Simulation summary

compound  space group  system  functional  remark  result  observed
Zn16NS15  I-43m  no spin  r2SCAN  -  density 4.22 g/cm³; cohesive energy 3.14 eV/atom; states at Fermi level 0.214 per eV per atom  -
inverse perovskite La3InO  -  -  r²SCAN+rVV10  -  magnetic moment 0.00 μB per atom  -
Ca2Ir2Zn  Immm  no spin  r2SCAN  -  density 8.62 g/cm³; cohesive energy 4.47 eV/atom; states at Fermi level 0.728 per eV per atom  -
AlB2-type TaB2  P6/mmm  -  LDA  -  bulk modulus 334 GPa  bulk modulus = 336.3 GPa (AlB2-type hexagonal, powder, equation of state from high-pressure X-ray diffraction)
Sc2Au(100) surface  Pnma  -  r2SCAN  -  surface energy 1.47 J/m²  -
KTlO2  R-3m  -  r2SCAN  -  elongation of the equilibrium shape 1.08; flatness of the equilibrium shape 1; share of the equilibrium shape on its main form of face 94 %; mean surface energy of the equilibrium shape 0.44 J/m²; formation energy of a 5 nm particle -1.118 eV per atom; sphericity of the equilibrium shape 0.82  -
Zn16S15Br  I-43m  -  r2SCAN  -  bulk modulus 67 GPa  -
Heusler Cu2HfAl  Fm-3m  (100) surface  r²SCAN+rVV10  -  surface energy 2.34 J/m²  -
ScAu2Al  Fm-3m  -  r2SCAN  -  density 11.01 g/cm³; cohesive energy 4.35 eV/atom; states at Fermi level 0.44 per eV per atom  -
Mo2OsB2  Pnnm  -  r²SCAN+rVV10  -  volume 11.0 Å³ per atom  -
LaMg2Si2  P4/mmm  -  r2SCAN  -  density 3.73 g/cm³; energy above competing phases -26 meV/atom; cohesive energy 3.86 eV/atom; states at Fermi level 0.30 per eV per atom  -
OsB2  P63/mmc  (10-10) surface  r²SCAN+rVV10  -  surface energy 2.61 J/m²  -
ScAuGe  P6_3mc  -  r2SCAN  -  calculated band gap 0.00 eV  -
RuSi31  I-43m  -  r2SCAN  -  calculated band gap 0.86 eV  -
Na7Lu8AuS16  C2  -  HSE06  -  calculated band gap 3.11 eV  -
antiperovskite Ba3SnO  Pm-3m  (110) surface  r²SCAN+rVV10  -  surface energy 0.65 J/m²  -
YMg2Ge2  P4/mmm  -  r2SCAN  -  volume 20.9 Å³ per atom  -
Mg26CrO27(110) surface  I4/mmm  -  r2SCAN  may be polar  surface energy 1.02 J/m²  -
SrGaSiH  P3m1  -  r²SCAN+rVV10  -  calculated band gap 0.65 eV  -
Sr2AgO2Cl  R-3m  -  r²SCAN+rVV10  -  formation energy -2.32 eV per atom  -
Lu2Ir2Ga  Immm  -  r2SCAN  -  volume 19.1 Å³ per atom  -
LiSn3(111) surface  I4/mmm  -  r²SCAN+rVV10  -  surface energy 0.48 J/m²  -
Ca15CuS16  I4/mmm  -  HSE06  -  magnetic moment 0.00 μB per atom  -
Sr2AuO2I  R-3m  -  r²SCAN+rVV10  -  calculated band gap 2.75 eV  -
Zr2ON2  C2/m  -  r2SCAN  -  formation energy -2.35 eV per atom  -
Sr2CuO2Br(0001) surface  R-3m  -  r²SCAN+rVV10  -  surface energy 0.64 J/m²  -
YGaBr  P-3m1  -  r²SCAN+rVV10  -  formation energy -1.43 eV per atom  -
Y2Ir2Cd  Immm  -  r2SCAN  -  magnetic moment 0.00 μB per atom  -
Zn16TeS15(321) surface  I-43m  -  r2SCAN  -  surface energy 0.76 J/m²  -
ZrIn3  I4/mmm  -  r²SCAN+rVV10  -  bulk modulus 89 GPa  -
inverse perovskite Ba3PbO(211) surface  -  -  r²SCAN+rVV10  -  surface energy 0.68 J/m²  -
CeMg2Ge2(111) surface  P4/mmm  -  r2SCAN  -  surface energy 0.93 J/m²  -